Simulation summary

LiMgPdH6 (F-43m, #216) was studied in r2SCAN, where its formation energy per atom equals -0.14 eV per atom.
Within r2SCAN, MnBe2 (Fd-3m, #227) is found to have a ρ of 4.32 g/cm³, an energy above the convex hull of competing phases of -118 meV/atom, an E_coh of 3.85 eV per atom and a density of states at the Fermi energy of 0.19 per eV per atom. Experimentally, MnBe2 (P63/mmc) has a density of 4.494 g/cm³ (X-ray density).
Within r2SCAN+rVV10, LaScS4 (P21, #4) is found to have a ρ of 4.18 g/cm³, an energy above the convex hull of competing phases of 101 meV/atom and an E_coh of 5.37 eV per atom.
Within r2SCAN, Mg2V2O7 (P-31m, #162) is found to have an average volume per atom of 14.1 Å3/atom. When Mg2V2O7 (P-1) is measured, the volume is 12.13 Å³/atom (diffraction).
Within HSE06, La2HgO2S2 (P42/nmc) is found to have a net spin moment of 0.00 Bohr magnetons per atom.
Sr2GdTaO6 (I4/m, #87) was studied in r2SCAN, where its average volume per atom equals 14.4 Å3/atom.
Within HSE06, Li4CoMn2N3 (C2, #5) is found to have a theoretical bandgap energy of 1.40 eV.
Within r2SCAN, K2TiP2 (P-4m2) is found to have a net spin moment of 0.00 Bohr magnetons per atom.